Q: What does r2SCAN meta-GGA give for Ti2HfVSi8 (space group C222)?
A: The volume per atom is 14.1 A^3/atom.

Q: What does SevenNet-0 (machine-learned potential) give for ordered PbS$_{0.25}$Se$_{0.25}$Te$_{0.5}$ (space group R3m) (biaxial ε$_{∥}$ = +1%, (0001) plane)?
A: The volume per atom is 32.2 A^3/atom.

Q: What does PBE+U give for MgMnVO$_{4}$ (space group Cmcm)?
A: The volume per atom is 12.1 A^3/atom.

Q: What does GFN1-xTB (tight binding) give for WMo3S6Se2 (space group P3m1) (remark: doubtful: it relaxed to a cell whose proportions differ from the given one's by over 8%)?
A: The volume per atom is 18.0 A^3/atom.

Q: What does PET-OMat-S (machine-learned potential) give for WMoC (space group P3m1) (under uniaxial strain of -4.5% in the [1-100] direction)?
A: The volume per atom is 12.4 A^3/atom.

Q: What does DFT (PBEsol) give for PtGe3Se3Te (space group P4/mmm)?
A: The volume per atom is 20.9 A^3/atom.

Q: What does DFT (PBEsol) give for ordered In$_{0.5}$Ga$_{0.5}$P$_{0.75}$As$_{0.25}$ (space group Pmm2) (under uniaxial strain of -2% in the [100] direction)?
A: The volume per atom is 23.0 A^3/atom.

Q: What does DFT (PBEsol) give for TaB$_{2}$ (space group P6$_{3}$/mmc)?
A: The volume per atom is 9.6 A^3/atom.
Experimentally, TaB2 (P6/mmm) has a volume of 8.90 Å³/atom (diffraction).

Task: estimate the revPBE result for Ta$_{2}$VN$_{3}$ (space group P-6).
Answer: volume per atom 11.0 A^3/atom

Task: estimate the Tersoff (force field) result for α-cristobalite SiO$_{2}$ (space group P4$_{1}$2$_{1}$2) (biaxial ε$_{∥}$ = +1%, (110) plane).
Answer: volume per atom 15.5 A^3/atom
In experiments on unstrained SiO2 (P41212), the volume is 14.35 Å³/atom (diffraction).

Task: estimate the DFT (PBE) result for H$_{2}$InFeO$_{4}$ (space group Pm) (remark: not the ground state).
Answer: volume per atom 9.6 A^3/atom

Q: What does PET-OMat-S (machine-learned potential) give for CuGaOTe (space group R3m) (at 2 GPa)?
A: The volume per atom is 16.3 A^3/atom.

Q: What does PET-OMAD-S (machine-learned potential) give for In (space group I4/mmm) (under an applied pressure of 3 GPa)?
A: The volume per atom is 24.0 A^3/atom.
In experiments on In (I4/mmm) at ambient pressure, the volume is 25.49 Å³/atom (diffraction).

Q: What does LAK give for ordered In$_{0.5}$Al$_{0.5}$N (space group P3m1)?
A: The volume per atom is 13.3 A^3/atom.

Task: estimate the SevenNet-0 (machine-learned potential) result for HgAgO (space group F-43m).
Answer: volume per atom 17.0 A^3/atom

Task: estimate the DFT-LDA result for Ga$_{3}$As$_{2}$Sb (space group Cm).
Answer: volume per atom 24.3 A^3/atom

Q: What does PET-MAD-S 1.6 (machine-learned potential) give for ordered PdSi$_{0.5}$Ge$_{0.5}$ (space group P2$_{1}$)?
A: The volume per atom is 15.1 A^3/atom.

Q: What does DFT (PBEsol) give for GaAlNP (space group Pmc2$_{1}$)?
A: The volume per atom is 15.0 A^3/atom.

Q: What does revTPSS give for B1 YAs?
A: The volume per atom is 24.3 A^3/atom.
When YAs (Fm-3m) is measured, the volume is 24.21 Å³/atom (diffraction).

Q: What does PBE+D3(BJ) give for Cs$_{2}$CuSbF$_{6}$ (space group P4/mmm)?
A: The volume per atom is 20.1 A^3/atom.

Task: estimate the MACE-MPA-0 (machine-learned potential) result for LiAgFeTe$_{2}$ (space group C2/m) (under an applied pressure of 6 GPa) (remark: not the ground state).
Answer: volume per atom 23.0 A^3/atom

Q: What does PET-OMAD-S (machine-learned potential) give for CdSnPbBr6 (space group P312) (at 8 GPa)?
A: The volume per atom is 27.2 A^3/atom.

Q: What does DFT (PBEsol) give for TiVO$_{4}$ (space group I-4m2) (biaxial ε$_{∥}$ = +1%, (110) plane)?
A: The volume per atom is 11.0 A^3/atom.

Task: estimate the PET-MAD-S 1.6 (machine-learned potential) result for Ru3ZrN4 (space group C2/m).
Answer: volume per atom 10.2 A^3/atom

Task: estimate the DFT (PBE) result for YGa$_{3}$N$_{4}$ (space group P-6m2).
Answer: volume per atom 13.1 A^3/atom

Task: estimate the DFT (PBE) result for ScNbFe$_{4}$ (space group P-6m2) (under an applied pressure of 5 GPa).
Answer: volume per atom 13.2 A^3/atom

Q: What does DFT (PBE) give for cubic BiF$_{3}$?
A: The volume per atom is 12.1 A^3/atom.
As measured, BiF3 (Fm-3m) has a volume of 12.10 Å³/atom (295 K, diffraction).

Task: estimate the rev-vdW-DF2 result for clausthalite (PbSe).
Answer: volume per atom 29.4 A^3/atom
Measurements on PbSe (Fm-3m) find a volume of 28.67 Å³/atom (298 K, diffraction).

Q: What does r2SCAN meta-GGA give for GaSb (space group P6/mmm)?
A: The volume per atom is 24.1 A^3/atom.

Task: estimate the PET-OMAD-S (machine-learned potential) result for Ba$_{3}$Al$_{2}$Si$_{2}$ (space group Immm) (biaxial ε$_{∥}$ = -1.5%, (100) plane).
Answer: volume per atom 29.5 A^3/atom
In the lab, unstrained Ba3Al2Si2 (Immm) shows a volume of 29.86 Å³/atom (diffraction).

Task: estimate the DFT (PBEsol) result for ordered Ba$_{0.5}$Sr$_{0.5}$HfO$_{3}$ (space group Imm2) (under an applied pressure of 20 GPa).
Answer: volume per atom 12.6 A^3/atom

Task: estimate the DFT (PBE) result for HfZr2TaSi4 (space group Pmmm).
Answer: volume per atom 17.4 A^3/atom